Computed values

Q: What does DFT (PBEsol) give for monoclinic Sr2ZrBiO6 in No. 14?
A: The volume per atom is 14.6 A^3/atom.

Q: What does vdW-DF-C09 give for chalcopyrite ZnSnN2?
A: The volume per atom is 13.7 A^3/atom.

Q: What does DFT (PBEsol) give for monoclinic HfZr2Pd4As4 in No. 6 (+0.75% uniaxial strain parallel to [001])?
A: The volume per atom is 17.7 A^3/atom.

Task: estimate the r2SCAN+D3(BJ) result for triclinic C36H30N4 in No. 2 (remark: doubtful: the cell isn't fully relaxed).
Answer: volume per atom 9.6 A^3/atom
In the lab, it shows a volume of 10.29 Å³/atom (296 K, diffraction).

Task: estimate the DFT (PBEsol) result for orthorhombic ScTaC2 in No. 59 (-3% uniaxial strain parallel to [100]).
Answer: volume per atom 11.3 A^3/atom

Task: estimate the rSCAN result for tetragonal ordered AuAl0.5Ga0.5Se2 in No. 82.
Answer: volume per atom 24.4 A^3/atom

Q: What does r2SCAN meta-GGA give for monoclinic CaIn4As2 in No. 12?
A: The volume per atom is 25.8 A^3/atom.

Task: estimate the DFT (PBEsol) result for hexagonal HfO in No. 189 (-3% uniaxial strain parallel to [11-20]).
Answer: volume per atom 12.1 A^3/atom

Q: What does SevenNet-l3i5 (machine-learned potential) give for MgHg2Zn3Te6 in P3m1 (-1.2% biaxial strain in the (10-10) plane)?
A: The volume per atom is 32.5 A^3/atom.

Task: estimate the PET-OMAD-S (machine-learned potential) result for tetragonal ordered Mg4Ag3Al0.5Ga0.5 in No. 139.
Answer: volume per atom 17.9 A^3/atom

Task: estimate the r2SCAN+D3(BJ) result for monoclinic C6H7N3O3 in No. 14 (biaxially strained by -0.8% in the (001) plane).
Answer: volume per atom 8.8 A^3/atom
Experiment gives unstrained C6H7N3O3 (P21/c) a volume of 9.12 Å³/atom (100 K, diffraction).

Task: estimate the r2SCAN meta-GGA result for orthorhombic ordered MgS0.2Se0.8 in No. 71.
Answer: volume per atom 19.8 A^3/atom

Task: estimate the DFT (PBEsol) result for Sc5Pt4Ga in P4/mmm.
Answer: volume per atom 17.5 A^3/atom

Task: estimate the SevenNet-l3i5 (machine-learned potential) result for tetragonal CaAgCl4 in No. 140.
Answer: volume per atom 25.1 A^3/atom

Task: estimate the PET-OMat-S (machine-learned potential) result for orthorhombic ordered Ta0.75Nb0.25N in No. 44 (biaxially strained by +0.5% in the (010) plane).
Answer: volume per atom 11.1 A^3/atom

Task: estimate the r2SCAN meta-GGA result for monoclinic PuGe2 in No. 15 (+1.5% uniaxial strain parallel to [001]).
Answer: volume per atom 22.0 A^3/atom
Experimentally, unstrained PuGe2 (I41/amd) has a volume of 19.36 Å³/atom (diffraction).

Task: estimate the DFT (PBEsol) result for Ti3InO in Cmcm.
Answer: volume per atom 14.6 A^3/atom

Q: What does rVV10 give for orthorhombic C2H6Cl5TaS in No. 36?
A: The volume per atom is 16.8 A^3/atom.

Task: estimate the DFT (PBEsol) result for Fe4PtNi in Cmmm (-0.8% biaxial strain in the (001) plane).
Answer: volume per atom 11.8 A^3/atom

Task: estimate the r2SCAN meta-GGA result for D024 TiPt3 (biaxially strained by -1% in the (0001) plane).
Answer: volume per atom 14.9 A^3/atom
In the lab, unstrained TiPt3 (P-3m1) shows a volume of 14.61 Å³/atom (diffraction).

Task: estimate the SevenNet-l3i5 (machine-learned potential) result for tetragonal LaFe4Al8 in No. 139 (biaxially strained by -0.75% in the (001) plane).
Answer: volume per atom 15.0 A^3/atom

Q: What does GAM give for tetragonal IrCu8 in No. 139?
A: The volume per atom is 12.8 A^3/atom.

Task: estimate the r2SCAN+rVV10 result for trigonal Zr2TiS6 in No. 162 (P-31m ordered phase, 33% dissimilar pairs).
Answer: volume per atom 21.6 A^3/atom

Task: estimate the DFT (PBEsol) result for A15 V3Ge in Pm-3n (+3% uniaxial strain along [110]).
Answer: volume per atom 13.1 A^3/atom
Experimentally, unstrained V3Ge (Pm-3n) has a volume of 13.48 Å³/atom (diffraction).

Task: estimate the r2SCAN+rVV10 result for tetragonal PdPtCu4Zn6 in No. 139.
Answer: volume per atom 12.8 A^3/atom

Q: What does DFT-LDA give for C28H22O2S4 in P21/c (at 4 GPa)?
A: The volume per atom is 8.5 A^3/atom.
In experiments on C28H22O2S4 (P21/c) at ambient pressure, the volume is 10.96 Å³/atom (173 K, diffraction).

Q: What does HSE06 hybrid DFT give for rhombohedral ordered Mg0.6Hg0.2Zn0.2Se in No. 160?
A: The volume per atom is 26.3 A^3/atom.

Q: What does PET-OMat-S (machine-learned potential) give for Co8Cu in I4/mmm?
A: The volume per atom is 10.9 A^3/atom.

Q: What does DFT (PBEsol) give for MgBi2O6 in P-31m?
A: The volume per atom is 13.0 A^3/atom.

Q: What does DFT (PBEsol) give for Co3Ni3Ge2Si4 in Pm?
A: The volume per atom is 11.7 A^3/atom.

Task: estimate the rVV10 result for monoclinic C2H12N12O4 in No. 15 (at a pressure of 4 GPa).
Answer: volume per atom 8.2 A^3/atom
Experimentally, C2H12N12O4 (C2/c) at ambient pressure has a volume of 9.21 Å³/atom (173 K, diffraction).

Q: What does r2SCAN meta-GGA give for TiV3Rh12 in Im-3m?
A: The volume per atom is 13.6 A^3/atom.